First-principles data

rVV10 run on Pb2VBr6 (C2/m) finished: total magnetic moment per atom = 0.3 μ_B/atom
r2SCAN meta-GGA run on InHgMoF6 (P312), using the MoZnInF6 cell parameters finished: total magnetic moment per atom = 0.3 μ_B/atom
DFT-LDA run on MnSn4 (Im-3m) finished: total magnetic moment per atom = 0.7 μ_B/atom
WC run on Mn3Nb2Si (R-3m) finished: total magnetic moment per atom = 0.4 μ_B/atom
r2SCAN meta-GGA run on θ-MnN (I4/mmm), [110] axis strained uniaxially by +1.5% finished: total magnetic moment per atom = 0.0 μ_B/atom
HSE06 hybrid DFT run on NiCr2 (Fd-3m), using the Cr2Ir cell parameters finished: total magnetic moment per atom = 0.4 μ_B/atom
optB86b-vdW run on Ni2PdCo2 (C2/m) finished: total magnetic moment per atom = 1.0 μ_B/atom
PBEsol+SOC run on Mn3HgSeTe3 (P3m1) (remark: not the ground state) finished: total magnetic moment per atom = 1.9 μ_B/atom
DFT (PBEsol) run on GaAuV (P-62m) (remark: not the ground state) finished: total magnetic moment per atom = 0.5 μ_B/atom
HISS run on inverse perovskite InEr3N finished: total magnetic moment per atom = 1.9 μ_B/atom
PBEsol+SOC run on ReRbCl6 (R-3), biaxial ε∥ = -1%, (10-10) plane finished: total magnetic moment per atom = 0.2 μ_B/atom
DFT-LDA run on Mn2Sr2OSe2F2 (I4/mmm) finished: total magnetic moment per atom = 0.0 μ_B/atom
DFT (PBEsol) run on FeBaAsO6 (P312) (remark: not the ground state) finished: total magnetic moment per atom = 0.3 μ_B/atom
DFT (PBEsol) run on MgScMn2Al (I-4m2) finished: total magnetic moment per atom = 0.4 μ_B/atom
DFT (PBEsol) run on FeCo2Si (Fm-3m), biaxial ε∥ = +1.5%, (001) plane finished: total magnetic moment per atom = 1.3 μ_B/atom [experimental value: unstrained FeCo2Si (Fm-3m): saturation moment per atom = 1.49 μB (bulk)]
r2SCAN meta-GGA run on RhBaSbO6 (P312) finished: total magnetic moment per atom = 0.2 μ_B/atom
SCAN+rVV10 run on GaNiPt2 (P4/mmm), shear strain of +6.75% between the [001] and [100] directions finished: total magnetic moment per atom = 0.2 μ_B/atom
v2-sregTM run on HfCo2Sc (Fm-3m) finished: total magnetic moment per atom = 0.3 μ_B/atom
DFT (PBEsol) run on Fe2SrBaS6 (Fm-3m) finished: total magnetic moment per atom = 0.7 μ_B/atom
r2SCAN meta-GGA run on Mn2OsSi (Pmmm) (remark: doubtful) finished: total magnetic moment per atom = 0.5 μ_B/atom
HSE06 hybrid DFT run on Mn2FeGa (F-43m) finished: total magnetic moment per atom = 2.9 μ_B/atom [experimental value: Mn2FeGa (tetragonal Heusler (D0_22-type), I4/mmm): saturation moment per atom = 0.1775 μB (5 K, magnetometry)]
HSE06 hybrid DFT run on Mn4SSeTe2 (R3m), using the Zn4SSeTe2 cell parameters finished: total magnetic moment per atom = 2.5 μ_B/atom
DFT (PBEsol) run on Ti2Ta2CN3 (P3m1), using the Ta2W2CN3 cell parameters finished: total magnetic moment per atom = 0.1 μ_B/atom
DFT-LDA run on RuTiSr2O6 (I4/m), at a pressure of 20 GPa finished: total magnetic moment per atom = 0.0 μ_B/atom
r2SCAN meta-GGA run on WTi3O8 (Immm) finished: total magnetic moment per atom = 0.2 μ_B/atom
DFT-LDA run on Ti3RhMnCo (I4/mmm) finished: total magnetic moment per atom = 0.0 μ_B/atom
DFT-LDA run on FeC2N2S2 (C2/m), [100] axis strained uniaxially by -1.5% (remark: not the ground state) finished: total magnetic moment per atom = 0.6 μ_B/atom
DFT (PBEsol) run on LaMn2O6 (P-31m) finished: total magnetic moment per atom = 0.6 μ_B/atom
r2SCAN meta-GGA run on PtFe (P4/nmm) (remark: doubtful: it relaxed to a cell whose proportions differ from the given one's by over 8%) finished: total magnetic moment per atom = 1.7 μ_B/atom [experimental value: PtFe (P4/mmm): saturation moment per atom = 1.7 μB (magnetization)]
rev-vdW-DF2 run on VSeTe (C2/m) finished: total magnetic moment per atom = 0.2 μ_B/atom
HSE06 hybrid DFT run on Co4RhHf (F-43m) finished: total magnetic moment per atom = 1.2 μ_B/atom
DFT-LDA run on Pt4CoFeTa2 (Cmmm), using the Ta2FeCoNi4 cell parameters finished: total magnetic moment per atom = 0.2 μ_B/atom